Computed values

rigid-ion Morse (force field) run on cubic BaZrO3 (space group Pm-3m, #221), +1% uniaxial strain along [111] finished: E(ε) − E(0) = 0.986 meV atom⁻¹, uniaxial stress (tension positive) = 2.142 GPa
PET-OMat-S (machine-learned potential) run on ilmenite-type MgSiO3 (remark: without LO-TO splitting) finished: top zone-centre optical mode = 762 1/cm; vs measured: highest zone-centre phonon = 802 cm⁻¹ (powder, 293 K, Raman spectroscopy)
PET-MAD-S 1.6 (machine-learned potential) run on La2Ag4InGa (space group R-3m) finished: lowest optical phonon frequency at Γ (imaginary shown as negative) = 30.98 1/cm
DFT-PBE run on SnGeTe2 (space group Pm, #6) (remark: doubtful: it includes the strain energy of another functional's geometry) finished: relative energy vs. P2/m ordering = -12.05 meV atom⁻¹
r2SCAN+rVV10 run on ZrHfN2 (space group P-6m2), on the lattice of ZrTiN2 finished: computed energy band gap = 0.00 eV
RPBE+D3 run on Al2PAs (space group Cm, #8) (remark: doubtful) finished: electron band mass = 0.33 m₀
DFT-r2SCAN run on Hg4SeTe3 (space group P-43m, #215) finished: V/N = 34.1 Å^3/atom
DFT-PBEsol run on NbMo3 (space group P2/m) finished: density = 10.00 g/cm3, mean distance to the closest neighbouring atom = 2.727 Å, a-axis lattice constant = 2.749 Å, b-axis lattice constant = 4.460 Å, c lattice constant = 5.237 Å, conventional-cell β = 100.2 °